When MgTiAu2Si2 [P-6m2] is calculated with DFT (PBEsol) (remark: without LO-TO splitting), the highest Γ-point phonon frequency is 329 1/cm.
When Al2CS [P-4m2] is calculated with DFT (LDA), the hole eff. mass (directional harmonic avg.) is 0.466 mₑ.
In the lab, YMgGa (P-62m) at ambient pressure shows a volume of 22.47 Å³/atom (293 K, diffraction). We ran WC on YMgGa [P63mc] (at 4 GPa) and found that its average volume per atom is 20.7 Å³ per atom.
We ran DFT (PBEsol) on MgScPtAg [F-43m] and found that its calculated bandgap is 0.00 eV.
We ran DFT (PBEsol) on NiCu4 [C2/m] and found that its average volume per atom is 11.1 Å³ per atom.
When CrPd2 [Fmmm] is calculated with DFT (r2SCAN), the density is 10.08 g cm⁻³, the mean nearest-neighbour distance is 2.680 Å, the lattice constant a is 3.903 Å, the unit-cell parameter b is 3.916 Å, the lattice constant c is 11.41 Å and the avg. NN distance at the Pd site (12 neighbors) is 2.756 Å.
When TiMoGeC3 [P3m1] ((0001) in-plane biaxial strain of -0.8%) is calculated with OFR2, the DOS near E_F (about ±0.4 eV) is 0.185 states/eV per atom.
When Al2PSb [Pmc21] (+2.4% uniaxial strain along [001]) is calculated with hybrid DFT (HSE06), the calculated bandgap is 1.48 eV.
When LuInB2O6 [R-3] (in the unit cell of LuGaB2O6) is calculated with HSEsol, the calculated bandgap is 6.41 eV.
We ran hybrid DFT (HSE06) on Co3PtN [Pm-3m] ((001) in-plane biaxial strain of -1%) and found that its calculated bandgap is 0.00 eV.
When Hf2TiZr6Ag3 [Cmmm] is calculated with r2SCAN+SOC, the DOS near E_F (about ±0.4 eV) is 0.829 states/eV per atom.
We ran PET-MAD-S 1.6 (machine-learned potential) on In3AlNSb3 [Amm2] and found that its compression modulus is 53 GPa.
When RbPF6 [C2/m] is calculated with DFT (PBEsol), the average volume per atom is 16.1 Å³ per atom.
We ran PBEsol+SOC on Pt3Ni2Au [P4/mmm] (at 7.5 GPa) and found that its DOS near E_F (about ±0.2 eV) is 1.317 states/eV per atom, its largest on-site spin moment is 0.529 μ_B and its magnitude of the largest atomic orbital magnetic moment is 0.065 μ_B.
When Ba2Cd2Au4ZnCu [C222] (on the lattice of Ba2Cd2Au4ZnAg) is calculated with DFT (r2SCAN) (remark: doubtful), the DOS near E_F (about ±0.2 eV) is 0.360 states/eV per atom.
We ran DFT (PBEsol) on ordered ZnSn0.5Si0.5As2 [I-42m] ((001) in-plane biaxial strain of -0.8%) and found that its frequency of the lowest Γ-point optical mode (negative values denote imaginary frequencies) is 62.83 1/cm.
We ran MACE-MPA-0 (machine-learned potential) on Pd3Pt5B4 [Cm] (remark: doubtful: it relaxed to a cell whose proportions differ from the given one's by over 8%) and found that its Hill shear modulus is 34.96 GPa, its Hill-averaged Young's modulus is 99.33 GPa, its max. Γ phonon freq. (computed cell) is 627.3 1/cm, its ΔE_mix vs. Pnnm Pd2B and Pnnm Pt2B is -23.11 meV per atom, its ν (Hill average) is 0.421 and its longitudinal acoustic velocity (polycrystalline average) is 4.281 km/s.
When InGaS2Se [Cm] ((001) in-plane biaxial strain of +0.75%) is calculated with r2SCAN+SOC, the strain energy per atom is 0.565 meV per atom and the ⟨σ_∥⟩ (tension positive) is 0.473 GPa.
When Ag2LiSb [P63/mmc] is calculated with vdW-DF-cx, the ΔH_f is -0.10 eV/atom.
When Ta3Ru [Cmcm] is calculated with DFT (r2SCAN), the density is 15.99 g cm⁻³, the mean nearest-neighbour distance is 2.774 Å, the lattice constant a is 6.482 Å, the unit-cell parameter b is 9.065 Å, the lattice constant c is 4.551 Å and the avg. NN distance at the Ta site (14 neighbors) is 2.975 Å.
In experiments on InAsO4 (phase not stated), the formation enthalpy is -233.8 kcal/mol, or -1.69 eV/atom (298 K). We ran DFT (r2SCAN) on InAsO4 [Cmcm] and found that its ΔH_f is -1.60 eV/atom.
When Ti3NbCN3 [Pmm2] (on the lattice of Ti3VCN3) is calculated with DFT (PBEsol), the calculated bandgap is 0.00 eV.
We ran hybrid DFT (HSE06) on Ca2ScO3 [Immm] and found that its average volume per atom is 12.6 Å³ per atom.
When ordered SbN2Se1.5S0.5 [Cm] is calculated with r2SCAN+D3(BJ), the calculated bandgap is 0.00 eV.
When orpiment (As2S3) [P21/c] is calculated with r2SCAN+D3(BJ), the average distance between As and its 3 nearest neighbours is 2.277 Å.
We ran hybrid DFT (HSE06) on ordered Hf0.5Zr0.5Pd [Pmmm] and found that its DOS near E_F (about ±0.2 eV) is 0.601 states/eV per atom, its average Fermi velocity is 5.246 10⁵ m/s, its Hill shear modulus is 31.08 GPa, its Hill-averaged Young's modulus is 87.01 GPa, its ν (Hill average) is 0.400 and its longitudinal acoustic velocity (polycrystalline average) is 4.147 km/s.
When Ta2V3Mn [R-3m] (on the lattice of Zr2V3Mn) is calculated with hybrid DFT (HSE06), the DOS near E_F (about ±0.2 eV) is 0.350 states/eV per atom.
When CaAg4P2 [R-3m] is calculated with DFT (PBEsol), the ΔH_f is -0.29 eV/atom.
We ran DFT (r2SCAN) on Pb2SrS3 [P-3m1] and found that its average volume per atom is 27.1 Å³ per atom.
We ran DFT (PBEsol) on V4NiPd [Cmmm] and found that its DOS near E_F (about ±0.2 eV) is 1.021 states/eV per atom, its Hill shear modulus is 67.93 GPa, its Hill-averaged Young's modulus is 184.3 GPa, its ν (Hill average) is 0.356, its longitudinal acoustic velocity (polycrystalline average) is 6.150 km/s and its aggregate shear-wave velocity V_S is 2.906 km/s.
When C15 TiCo2 [Fd-3m] ((110) in-plane biaxial strain of +2%) is calculated with rSCAN, the DOS near E_F (about ±0.2 eV) is 1.389 states/eV per atom.
We ran DFT (PBEsol) on CsKSn2O3 [C2] and found that its calculated direct band gap is 1.304 eV.